Computed values

Mn7Sb2S10 (C2/m) / HSE06 / theoretical min. direct gap 2.00 eV
Ti2VMoC4 (R-3m) / r²SCAN / decomposition energy ΔEd (compound minus competing phases) 85 meV/atom / electronic density of states at the Fermi level N(EF) 0.41 per eV per atom
RbAlF4 (rubidium tetrafluoroaluminate) (P4/mbm) / r²SCAN / average volume per atom 13.7 Å3/atom; vs expt.: volume 13.74 Å³/atom (diffraction)
CsReO4 (F-43m) / PBE0 / electronic dielectric constant 2.16 / lowest zone-centre optical mode frequency -91 1/cm / max. Gamma-point phonon frequency (incl. LO/TO splitting) 1033 1/cm
LiLuAl4C4 (P-3m1) / r²SCAN / ΔEf -0.35 eV atom⁻¹
MgGa2SnP4 (I-4) / r²SCAN / theoretical band gap 1.35 eV
CsSb2O6 (Fd-3m) / r2SCAN+rVV10 / highest magnetic moment on any atom 0.16 μB / saturation magnetization 0.08 T / absolute spin polarisation at the Fermi level 100 % / energy of the lowest non-ferromagnetic order relative to the ferromagnetic state 16 meV per magnetic atom
CsBa4SrTa3Nb3O18 (Pmm2) / r²SCAN / average volume per atom 13.7 Å3/atom
FeGa2Al (P-421m) / r²SCAN / electronic part of the relative permittivity at the r²SCAN level 21.35
GeO2 (germanium dioxide) (I4_1/amd), temperature: 300, bands: hse06, carriers: electrons, doping: 19 / derived from HSE06 and from r2SCAN's bands fitted to HSE06's (with spin-orbit coupling) / theoretical fundamental gap including spin–orbit effects 4.48 eV; vs expt.: GeO2 (rutile, P42/mnm): band gap 4.68 eV
Y3Zr9Pt9Au3Sb16 (R3m) / r2SCAN with independent particles and HSE06's gap, at long wavelengths / independent-particle birefringence Δn in the long-wavelength limit 0.146 / independent-particle refractive index in the long-wavelength limit 5.00
CsNbTe2 (P6_3/mmc) / HSE06 / theoretical min. direct gap 1.01 eV
NiGaGe (F-43m) / r²SCAN / ΔEf -0.27 eV atom⁻¹
CaPdSi3 (100) (I4mm) / PBEsol / surface energy per unit area 1.00 J m⁻²
K5V10O27F (Pm), gap: HSE06, wavelength: 589, thickness: 500 / r²SCAN / theoretical Kane energy EP of the lowest direct interband transition 0.00 eV
Mg2Ni9Zn2Ga6 (R-3m) / r²SCAN / net magnetic moment μ 0.00 μB per atom